DFT results

[r2SCAN meta-GGA] CaY4Ga3 in I4/mcm: shear modulus of elasticity = 38 GPa, tensile modulus = 94 GPa
[r2SCAN meta-GGA] BaSn3 in P6_3/mmc: shear modulus of elasticity = 16 GPa, tensile modulus = 41 GPa
[GGA-PBEsol] V2Au3N in P-3m1: shear modulus of elasticity = 62 GPa, tensile modulus = 169 GPa
[r2SCAN meta-GGA] xenotime YPO4 in I41/amd: shear modulus of elasticity = 65 GPa, tensile modulus = 171 GPa
[r²SCAN+rVV10] PtIn2Se4 in I4/m: shear modulus of elasticity = 20 GPa, tensile modulus = 50 GPa
[r2SCAN meta-GGA] IrO3 in P6_322: shear modulus of elasticity = 119 GPa, tensile modulus = 298 GPa
[r2SCAN meta-GGA] Mg6Pd3Sn in P-3m1: shear modulus of elasticity = 29 GPa, tensile modulus = 75 GPa
[r²SCAN+rVV10] MgIn2N2 in R-3m: shear modulus of elasticity = 65 GPa, tensile modulus = 164 GPa
[r2SCAN meta-GGA] B2 TaW: shear modulus of elasticity = 71 GPa, tensile modulus = 196 GPa
[r²SCAN+rVV10] Se3S in P3_121: shear modulus of elasticity = 10 GPa, tensile modulus = 26 GPa
[r2SCAN meta-GGA] Sr2Bi2ZnTi3O12 in Cm: shear modulus of elasticity = 36 GPa, tensile modulus = 92 GPa
[r²SCAN+rVV10] GeNbTe in P4/nmm: shear modulus of elasticity = 34 GPa, tensile modulus = 85 GPa
[r2SCAN meta-GGA] CdIr2Se4 in C2/m: shear modulus of elasticity = 22 GPa, tensile modulus = 60 GPa
[r²SCAN+D4] Ge(SeO4)2 in P-3: shear modulus of elasticity = 34 GPa, tensile modulus = 80 GPa
[r2SCAN meta-GGA] La4NdRu4As2P2O6 in I4/mmm: shear modulus of elasticity = 44 GPa, tensile modulus = 113 GPa
[r2SCAN meta-GGA] Sr6YGa(BO3)6 in R-3: shear modulus of elasticity = 48 GPa, tensile modulus = 123 GPa
[r2SCAN meta-GGA] delafossite CuGaO2: shear modulus of elasticity = 66 GPa, tensile modulus = 177 GPa
[r2SCAN meta-GGA] HfTiO4 in P2/c: shear modulus of elasticity = 67 GPa, tensile modulus = 178 GPa
[r2SCAN meta-GGA] PaUTi in C2/m: shear modulus of elasticity = 94 GPa, tensile modulus = 214 GPa
[r²SCAN+U] CuAl2O4 in I4_1/amd: shear modulus of elasticity = 94 GPa, tensile modulus = 245 GPa
[r2SCAN meta-GGA] Li3Pd2H7 in I4/mmm: shear modulus of elasticity = 35 GPa, tensile modulus = 91 GPa
[r2SCAN meta-GGA] CoNi2Be3 in P-3m1: shear modulus of elasticity = 140 GPa, tensile modulus = 342 GPa
[r²SCAN+U] TlPb2Mg2V3O12 in I4_1/acd: shear modulus of elasticity = 45 GPa, tensile modulus = 117 GPa
[r2SCAN meta-GGA] AlO(OH) in Pmn21: shear modulus of elasticity = 147 GPa, tensile modulus = 344 GPa; vs experiment: shear modulus = 145.2 GPa (single crystal, Brillouin scattering)